DFT results

At the r²SCAN level, Th₂CoAu₃ (P6̄m2, hexagonal) shows a lattice parameter a of 4.651 angstrom, a cell length c of 7.104 angstrom, a density ρ of 13.90 g/cm3 and a mean NN distance of 2.861 angstrom.
At the MACE-MPA-0+D3(BJ) (machine-learned potential) level, Cd₂TiSiO₆ (Fm3̄m, cubic) shows an average volume per atom of 10.3 A^3/atom.
According to GFN1-xTB (tight binding), a freestanding sheet of ZrMoS₄ has a calculated min. direct gap of 0.283 eV.
At the HSE level, ilmenite-type zinc metagermanate shows a calculated bandgap of 4.31 eV.
According to CHGNet 0.3.0 (machine-learned potential), GeSiO4 (Pc) (+1.5% biaxial strain in the (001) plane) has a strain energy of 1.120 meV per atom and an average in-plane stress (tensile positive) of 0.755 GPa.
At the r²SCAN level, YAlO3 (Imma) (-2.25% uniaxial strain along [100], other dimensions held) shows a strain energy of 7.167 meV per atom and an axial stress under uniaxial loading (tensile positive) of -9.851 GPa.
At the r²SCAN level, Zn2SSe (P3m1) (+1% biaxial strain in the (0001) plane) shows a strain energy of 1.869 meV per atom and an average in-plane stress (tensile positive) of 1.368 GPa.
At the PBE+D3(BJ) level, Sb₃B₅N₈ (P3m1, trigonal) shows an average volume per atom of 11.8 A^3/atom.
At the rVV10 level, Ge₂SbInTe₅ (P3m1, trigonal) (remark: doubtful: the gap is so narrow that the bands may be crossed or inverted) shows a calculated bandgap of 0.11 eV.
At the WC level, PdRu₅GeSi₅ (P4mm, tetragonal) (remark: doubtful: it includes the strain energy of another functional's geometry) shows a ΔE_f of -0.40 eV per atom.
According to PET-MAD-S 1.6+D3(BJ) (machine-learned potential), AlCl₃ (aluminium trichloride) (C2/m, monoclinic) (-0.75% (001) biaxial strain) has an average volume per atom of 21.8 A^3/atom. In the lab, unstrained AlCl3 (C2/m) shows a volume of 22.09 Å³/atom (diffraction).
At the GGA-PBEsol level, L10 NiZn (P4/mmm) shows a DOS within ~0.2 eV of E_F of 0.316 states/eV per atom.